At the HSE06 level, Mg2CdSe3 in Cmc21 shows a strongest infrared line in HSE06 of 266 cm⁻¹, a strength of the strongest infrared line in HSE06 of 357 km/mol per formula unit, a strength per volume of all the infrared lines in HSE06 of 8.99 km/mol per Å³, a share of the strongest infrared line in the strength of all, in HSE06 of 24 % and a highest vibration at Γ, without the longitudinal shift, in HSE06 of 286 cm⁻¹. According to HSE06, Ruddlesden–Popper Ti₂Sr₃O₇ in I4/mmm, No. 139 has a strongest infrared line in HSE06 of 85 cm⁻¹, a strength of the strongest infrared line in HSE06 of 7786 km/mol per formula unit, a strength per volume of all the infrared lines in HSE06 of 123.15 km/mol per Å³, a share of the strongest infrared line in the strength of all, in HSE06 of 41 % and a highest vibration at Γ, without the longitudinal shift, in HSE06 of 699 cm⁻¹. According to HSE06, CrZnF₆ in R-3, No. 148 (remark: relaxed again to a volume 8% larger than its try's) has a strongest infrared line in HSE06 of 575 cm⁻¹, a strength of the strongest infrared line in HSE06 of 1716 km/mol per formula unit, a strength per volume of all the infrared lines in HSE06 of 32.97 km/mol per Å³, a share of the strongest infrared line in the strength of all, in HSE06 of 50 % and a highest vibration at Γ, without the longitudinal shift, in HSE06 of 669 cm⁻¹. According to HSE06, CrAgF₆ in P-1, No. 2 (remark: relaxed again to a b axis 6% longer than its try's, with a line 90% as strong at 500 cm⁻¹) has a strongest infrared line in HSE06 of 522 cm⁻¹. At the HSE06 level, CrSBr (chromium sulfur bromide) in F-43m, No. 216 shows a strongest infrared line in HSE06 of 334 cm⁻¹, a strength of the strongest infrared line in HSE06 of 273 km/mol per formula unit, a strength per volume of all the infrared lines in HSE06 of 7.69 km/mol per Å³, a share of the strongest infrared line in the strength of all, in HSE06 of 52 % and a highest vibration at Γ, without the longitudinal shift, in HSE06 of 362 cm⁻¹. In experiments on CrSBr (orthorhombic layered, Pmmn), the highest zone-centre phonon is 367.5 cm⁻¹ (single crystal, Raman scattering). At the HSE06 level, LiSiBO4 in I-4 shows a strongest infrared line in HSE06 of 977 cm⁻¹, a strength of the strongest infrared line in HSE06 of 2636 km/mol per formula unit, a strength per volume of all the infrared lines in HSE06 of 87.82 km/mol per Å³, a share of the strongest infrared line in the strength of all, in HSE06 of 46 % and a highest vibration at Γ, without the longitudinal shift, in HSE06 of 1014 cm⁻¹. According to HSE06, Cu₂BaO₃ in Cmmm, No. 65 (remark: with a line 92% as strong at 535 cm⁻¹) has a strongest infrared line in HSE06 of 441 cm⁻¹. At the HSE06 level, KCr(SO₄)₂ (potassium chromium(III) sulfate) in C2/m, No. 12 shows a strongest infrared line in HSE06 of 1033 cm⁻¹, a strength of the strongest infrared line in HSE06 of 2954 km/mol per formula unit, a strength per volume of all the infrared lines in HSE06 of 55.52 km/mol per Å³, a share of the strongest infrared line in the strength of all, in HSE06 of 32 % and a highest vibration at Γ, without the longitudinal shift, in HSE06 of 1318 cm⁻¹.